DFT results

NiMo (space group Pm-3m, cubic) | optB88-vdW | V/N: 13.4 A^3/atom
β-H2CdO2, +2% biaxial strain in the (0001) plane | PBE+D3(BJ) (remark: doubtful) | shortest bond length from O to its first coordination sphere: 0.969 Å | maximum first-shell O–neighbour separation r_max: 0.969 Å
KI (space group Fm-3m), at 3 GPa | DFT-PBEsol | shear modulus (VRH average): 8.14 GPa | isotropic Young's modulus in the Voigt–Reuss–Hill (VRH) scheme: 22.09 GPa | single-crystal elastic constant C11: 64.66 GPa | single-crystal elastic constant C12: 6.33 GPa | single-crystal elastic constant C44: 2.11 GPa [measured: KI (Fm-3m) at ambient pressure: shear modulus = 6.21 GPa, Young's modulus = 14 GPa, C11 = 26.7 GPa (adiabatic); KI (cubic, Fm-3m) at ambient pressure: C12 = 4.5 GPa (single crystal, 300 K), C44 = 3.64 GPa (single crystal, 300 K)]
WMoB (space group P3m1) | DFT-PBEsol | electronic density of states near the Fermi level (within about 0.2 eV): 0.403 states/eV per atom | Fermi-surface average of v_F: 5.771 10⁵ m/s | shear modulus (VRH average): 165.7 GPa | isotropic Young's modulus in the Voigt–Reuss–Hill (VRH) scheme: 416.9 GPa | single-crystal elastic constant C11: 503.1 GPa | single-crystal elastic constant C12: 151.0 GPa
CdPbSnSe3 (space group P3m1, trigonal) | DFT-PBEsol | ΔE_f: -0.48 eV atom⁻¹
HfSiC2 (space group P3m1, trigonal), +2% uniaxial strain along [1-100] | DFT-PBEsol | lattice parameter a: 3.410 Å | c: 5.273 Å | density: 7.292 g/cm^3 | mean NN distance: 1.947 Å | shortest bond length from C to its first coordination sphere: 1.852 Å | maximum first-shell C–neighbour separation r_max: 2.227 Å
ordered Sn0.25Si0.75 (space group P-4m2, tetragonal), -0.75% biaxial strain in the (001) plane | DFT-PBE | E_strained − E_unstrained: 1.135 meV per atom | mean in-plane normal stress in the tension-positive convention: -0.971 GPa
pyrite iron disulphide (space group Pa-3, cubic) | PET-OMAD-S (machine-learned potential) | shear modulus (VRH average): 128.6 GPa | isotropic Young's modulus in the Voigt–Reuss–Hill (VRH) scheme: 307.6 GPa | single-crystal elastic constant C11: 403.8 GPa | single-crystal elastic constant C12: 50.74 GPa | single-crystal elastic constant C44: 103.9 GPa | Poisson's ratio (Voigt–Reuss–Hill average): 0.196 [measured: shear modulus = 132.5 GPa (pyrite, isotropic polycrystalline average), Young's modulus = 286.8 GPa (pyrite, 298 K, average value), C11 = 361 GPa (cubic, single crystal), C12 = 32 GPa (single crystal, x-ray thermal diffuse scattering), C44 = 114 GPa (pyrite, single crystal, 298 K), Poisson's ratio = 0.15 (pyrite, isotropic polycrystalline average)]
rock-salt SrS (space group Fm-3m) | PET-OMat-S (machine-learned potential) | V/N: 27.9 A^3/atom [measured: volume = 27.27 Å³/atom (diffraction)]
TaSiC2 (space group R3m, rhombohedral) | WC (remark: doubtful: it includes the strain energy of another functional's geometry) | ΔE_f: 0.05 eV atom⁻¹
zinc blende ZnS (space group F-43m, cubic), at 5 GPa | rSCAN | orientationally averaged effective hole mass (harmonic average): 0.399 m0 [measured: ZnS (zincblende, F-43m) at ambient pressure: hole mass = 0.59 m_e (300 K)]
wurtzite zinc monoxide (space group P6_3mc, hexagonal), at 12 GPa | B3LYP | calculated direct gap E_g,dir: 3.066 eV [measured: ZnO (P63mc) at ambient pressure: band gap = 3.3 eV (298 K)]
GaBP2 (space group P3m1), +2.4% biaxial strain in the (0001) plane | DFT-PBEsol | lowest q = 0 optical phonon frequency ν_opt (minus sign if imaginary): 117.8 cm⁻¹ | average lattice thermal conductivity at 300 K: 40.12 W/(m K) | κ_L (⊥ c, 300 K): 42.02 W/(m K) | lattice thermal conductivity in the c direction at 300 K: 36.33 W/(m K) | mean phonon thermal conductivity κ_ph at 300 K, excluding phonon-isotope scattering: 42.43 W/(m K)
SrAl4 (space group I4/mmm, tetragonal) | DFT (r2SCAN) | electron-phonon resistivity at 300 K: 22.0 μΩ cm
Heusler TiCu2Al, at 16 GPa | DFT-PBEsol | single-crystal elastic constant C44: 142.8 GPa | Poisson's ratio (Voigt–Reuss–Hill average): 0.329 | polycrystalline longitudinal elastic wave velocity v_l: 6.857 km s⁻¹ | isotropic aggregate V_S: 3.464 km s⁻¹ | Debye characteristic temperature from elastic data: 503.5 K
HfTaC2 (space group P4/mmm, tetragonal) | DFT-PBEsol | bulk modulus: 297 GPa
sodium indate (space group R-3m, rhombohedral) | HSE06@PBE | calculated band gap: 3.52 eV [measured: band gap = 3.85 eV (powder, diffuse reflectance)]
rock-salt SrSe (space group Fm-3m), +3% biaxial strain in the (001) plane, other dimensions held | DFT-PBEsol | mean NN distance: 3.102 Å | shortest bond length from Sr to its first coordination sphere: 3.102 Å | maximum first-shell Sr–neighbour separation r_max: 3.195 Å
ε-titanium(II) hydride (space group I4/mmm, tetragonal) | rSCAN (remark: doubtful: it includes the strain energy of another functional's geometry) | ΔE_f: -0.58 eV atom⁻¹ [measured: formation enthalpy = -144.3 kJ/mol (298.15 K)]
wurtzite AlN (space group P63mc) | DFT-PBEsol (remark: without LO-TO splitting) | maximum zone-center phonon frequency (no LO-TO splitting): 714 cm⁻¹ [measured: AlN (F-43m): highest zone-centre phonon = 646 cm⁻¹ (film, infrared spectroscopic ellipsometry)]
CrB-type nickel monoboride, +2% biaxial strain in the (001) plane | DFT-PBEsol (remark: without LO-TO splitting) | maximum zone-center phonon frequency (no LO-TO splitting): 798 cm⁻¹
delafossite copper(I) aluminate (space group R-3m, rhombohedral) | DFT-PBE (remark: without LO-TO splitting) | maximum zone-center phonon frequency (no LO-TO splitting): 730 cm⁻¹ [measured: highest zone-centre phonon = 767.2 cm⁻¹ (rhombohedral delafossite, Raman spectroscopy)]
TiMo3 (space group P2/m), on the lattice of WMo3 | DFT-PBEsol | dimensionless electron–phonon coupling λ_el-ph: 0.455 | electron mean free path (EMFP) at 300 K: 7.858 nm
L21 TiPd2Al | PET-OMAD-S (machine-learned potential) | polycrystalline longitudinal elastic wave velocity v_l: 5.098 km s⁻¹ | isotropic aggregate V_S: 2.200 km s⁻¹ | Debye characteristic temperature from elastic data: 301.8 K